Simulation summary

At the r2SCAN level, skutterudite IrP3 (Im-3, cubic) (at a temperature of 600 K) shows a κL at 100 nm grain size of 8.4 W/m-K, a heat capacity at constant volume (Cv) of 2.41 MJ/(m³ K), a Cv-weighted anharmonic phonon linewidth as % of frequency of 0.67 and a percentage ratio of third-order to harmonic forces under classical thermal sampling of 14.
According to r2SCAN, pyrite-type CoTe2 has a Dsw of 1620 meV Å² and an exchange stiffness of 9.8 pJ/m.
At the r2SCAN + SOC level, electrons in the conduction band of La3ZnAlS7 (P63, hexagonal) shows a thermopower S with 1e+21 carriers/cm³ at 300 K of -40 μV K⁻¹.
According to r2SCAN, Ca3Pt6Si2 (Im-3m, cubic) has a heat of formation of -1.00 eV/atom.
At the r2SCAN+U+rVV10 shifted to the HSE06 gap level, Rb2NiBr2Cl2 (Cmmm, orthorhombic) shows a refractive index extrapolated to infinite wavelength of 1.67, an optical permittivity ε_opt of 2.78, an optical constant n at 589 nm of 1.70, an optical birefringence (λ → ∞) of 0.140, a Δn(589 nm) of 0.176 and an Abbe number Vd of 23.
According to r2SCAN, SrLaO2(O2) (Cm) has a lattice vibrational entropy at 50 K of 13.2 J/(mol K).
According to G0W0@r2SCAN, SrCrO4 (P21/c) (on the r2SCAN structure) has a computed energy gap of 5.06 eV. In the lab, SrCrO4 (P21/c) shows a band gap of 2.45 eV (monazite-type, optical absorption).
According to r2SCAN, TaNb2Ir3 (P4/mmm, tetragonal) has a principal component of the electric field gradient at the tantalum site of 0.75 ×10²¹ V/m², an absolute value of eQV_zz/h at the tantalum nucleus of 57.8 MHz and a max. NQR freq. (Ta) of 12.4 MHz.
According to r2SCAN, Ga on Ge's site next to In on Ge's site in diamond-cubic Ge (Fd-3m) has a minimum computed energy of the pair at 4.01 Å relative to the pair at its shortest separation (total charge -2) of -0.34 eV, a minimum computed energy of the pair at 4.71 Å relative to the pair at its shortest separation (total charge -2) of -0.41 eV and a minimum computed energy of the pair at 5.68 Å relative to the pair at its shortest separation (total charge -2) of -0.42 eV.
At the r2SCAN + SOC level, V4WMn3 (P4/mmm, tetragonal) shows a magnetic anisotropy ΔE of -0.16 meV per magnetic atom.
At the r2SCAN+rVV10 level, MnZr6Br12 (R-3, rhombohedral) shows an E_hull of 7 meV per atom, an E_coh per atom of 4.44 eV/atom and a crystal density of 4.93 g/cm³.
According to G0W0@r2SCAN, Tl2Cu2SnS4 (Ibam, orthorhombic) (structure from r2SCAN relaxation) has a computed energy gap of 1.20 eV. In experiments on Tl2Cu2SnS4 (Ibam), the band gap is 1.4 eV (powder).
According to r2SCAN, amorphous Zr57Si30W13 (remark: a learned potential made the glass; the density missed its lab check) has a tensile modulus of 118.937 GPa, a mean coordination by solid-angle shells of 11.953 and a mean bond length by solid-angle shells of 3.019 Å.
According to HSE06, Mg vacancy in Mg2TeSe (Cm) (site 2a at 0.23 0 0.74) (remark: further charges may be stable) has a transition level ε(0/2+) measured from the VBM of 0.63 eV, a transition level ε(0/2+) measured down from the CBM of 2.39 eV, a transition level ε(-/0) measured from the VBM of 1.07 eV and a transition level ε(-/0) measured down from the CBM of 1.94 eV.
At the r2SCAN + SOC level, Sc5Co4Ru (P4/mmm) shows a magnetic anisotropy constant K of -0.38 MJ/m³.
According to r2SCAN, the Mössbauer signal from 193Ir nuclei in LaIrZn11 (C2/m, monoclinic) has a Mössbauer quadrupole splitting of iridium of -0.58 mm/s, a principal component of the electric field gradient at the iridium site of -3.77 ×10²¹ V/m² and an asymmetry parameter of the electric field gradient at Ir of 0.20.